Computed values

β-HgS (space group F-43m)
functional: r2SCAN meta-GGA
heat of formation: -0.19 eV per atom
experiment: formation enthalpy = -54 kJ/mol (β, cubic)

GeSi5 (space group P2/c), +2% biaxial strain in the (001) plane
functional: BEEF-vdW
hole eff. mass (directional harmonic avg.): 0.194 m_0
strain energy: 8.134 meV per atom
mean in-plane stress σ∥ (positive = tensile): 3.062 GPa

H6SeSBr2 (space group R3m), -0.5% biaxial strain in the (0001) plane
functional: TASK
calculated direct gap Eg,dir: 5.595 eV

UNi2Si2 (space group P4/nmm)
functional: DFT (PBEsol)
C12: 101.9 GPa
C13: 149.5 GPa
C33: 232.3 GPa
C44: 87.78 GPa
Poisson's ratio (Hill): 0.327
polycrystalline longitudinal elastic wave velocity vl: 5.317 km s⁻¹

Sn2Ge3C (space group P3m1)
functional: HSE06 hybrid DFT
DOS near EF (about ±0.2 eV): 0.080 states/eV per atom

Sc2FeAl4Si2 (space group I4/mmm)
functional: DFT-LDA
atomic volume: 15.8 Å^3/atom

ordered CoGe0.5Si0.5 (space group Pmma)
functional: DFT (PBEsol)
DOS near EF (about ±0.2 eV): 1.185 states/eV per atom
spin polarization around the Fermi energy: -55.93 %
largest local spin magnetic moment μ_spin: 0.478 μB

LaAuGa6 (space group P4/mmm), -3% biaxial strain in the (001) plane
functional: r2SCAN meta-GGA
unit-cell edge length a: 4.380 Å
c: 7.957 Å
theoretical density: 8.203 g/cm3
average nearest-neighbor distance: 2.634 Å
shortest bond length from La to its first coordination sphere: 3.327 Å
d_max from La to its first coordination shell: 3.367 Å

TiPd2Ag4 (space group C2/m)
functional: r2SCAN meta-GGA
unit-cell edge length a: 9.553 Å
lattice parameter b: 3.728 Å
c: 6.464 Å
theoretical density: 10.05 g/cm3
average nearest-neighbor distance: 2.716 Å
conventional unit cell angle β: 96.41 deg

Ba2HfTaO6 (space group P4/mmm)
functional: DFT (PBEsol)
heat of formation: -3.26 eV per atom

MgK2SiTeSe3 (space group Cm), on the lattice of MgTl2SiTeSe3
functional: AK13
median optical transition energy E_med: 7.106 eV

C3H4I2O2 (space group P2_1/c), at 1.5 GPa
functional: r²SCAN+D3(BJ)-ATM
atomic volume: 14.7 Å^3/atom
experiment: C3H4I2O2 (P21/c) at ambient pressure: volume = 16.35 Å³/atom (130 K, diffraction)

CaLaMg4Cu4 (space group P-1), on the lattice of CaScMg4Cu4
functional: DFT (PBEsol)
DOS near EF (about ±0.2 eV): 0.492 states/eV per atom

BeTiIrGa (space group F-43m)
functional: DFT-LDA
remark: doubtful: it includes the strain energy of another functional's geometry
heat of formation: -0.51 eV per atom

C10H12N2Te4 (space group P-1)
functional: HSE06+D3(BJ)
calculated direct gap Eg,dir: 2.563 eV
hole eff. mass (directional harmonic avg.): 1.202 m_0

KMgBiI6 (space group P312), +1% biaxial strain in the (0001) plane
functional: HSE06 hybrid DFT
atomic volume: 45.6 Å^3/atom